| compound | symmetry | system | theory | remark | result | experiment |
|---|---|---|---|---|---|---|
| In3P2As | I-4m2 | - | r2SCAN+D4 | - | transverse elastic wave velocity in the polycrystal 2.536 km/s; θ_D from the mean sound velocity 282.9 K | - |
| MnFe2Al | I4/mmm | at 3 GPa | DFT-PBEsol | - | magnetic moment per atom 0.00 μB per atom | MnFe2Al (Fm-3m) at ambient pressure: saturation moment per atom = 0.33 μB (spontaneous magnetisation) |
| AsGaAlP3 | Imm2 | lattice parameters set to InGaAlP3 values | DFT-PBE | - | mean density of states in a window of roughly ±0.2 eV centred on E_F 0.180 states/eV per atom | - |
| HfTiIr2Si4 | Pm | - | DFT-r2SCAN | - | enthalpy of formation -0.51 eV per atom | - |
| w-BN | P63mc | +2.25% shear strain between [1-100] and [11-20] | non-SCC DFTB (tight binding) | without LO-TO splitting | highest phonon wavenumber at q = 0 (without LO–TO splitting) 966 cm-1 | unstrained BN (hexagonal, AA' stacking, P63/mmc): highest zone-centre phonon = 1366 cm⁻¹ (Raman spectroscopy) |
| MgPbSe2 | R3m | - | DFT (LDA) | - | minimum optical phonon frequency ω_min at the Γ point (imaginary modes negative) 16.48 cm-1 | - |
| CdSiS3 | - | sheet | rev-vdW-DF2 | - | mean density of states in a window of roughly ±0.2 eV centred on E_F 0.326 states/eV per atom | - |
| YScAlN3 | Cm | uniaxially strained by +3% along [010], zero transverse strain | PET-OMAD-S (machine-learned potential) | - | strain-induced change in total energy 10.97 meV atom⁻¹; axial stress under uniaxial loading (tensile positive) 10.07 GPa | - |
| Na3Li2F5 | R-3m | +4.5% uniaxial strain along [0001], other dimensions held | DFT-PBEsol | doubtful | m_h* (harmonic average over directions) 2.646 mₑ | - |
| K2ZrMoO6 | P4/mmm | at 6 GPa | DFT-PBE | - | lattice parameter a 4.023 Å; lattice parameter c 8.093 Å; density 4.581 g/cm3; average nearest-neighbor distance ⟨d_NN⟩ 2.130 Å | - |
| ordered Si0.5Ge0.5 | P-3m1 | +2.4% biaxial strain in (0001), no Poisson relaxation | rev-vdW-DF2 | - | calculated bandgap 0.00 eV | Si0.5Ge0.5 (alloy, amorphous): optical gap = 1.45 eV (film, hydrogenated a-Si,Ge:H, about 50 at.% Ge, glow discharge, Tauc plot) |
| Li2NbAsO6 | R3 | - | MACE-MPA-0 (machine-learned potential) | - | incompressibility 74 GPa | - |
| Ag2InVO5 | P4mm | - | DFT-r2SCAN | doubtful | mean density of states in a window of roughly ±0.2 eV centred on E_F 0.207 states/eV per atom | - |
| CSi9 | I-4 | - | AM05 | doubtful: it includes the strain energy of another functional's geometry | enthalpy of formation 0.06 eV per atom | - |
| PtNi2Cu4 | R3m | -1% strain applied along the [0001] axis | DFT-PBE | - | volume per atom 12.3 A^3/atom | - |
| TaSn3Se8 | P2/m | biaxial ε_∥ = -0.5%, (010) plane | DFT (LDA) | - | mean density of states in a window of roughly ±0.4 eV centred on E_F 0.238 states/eV per atom | - |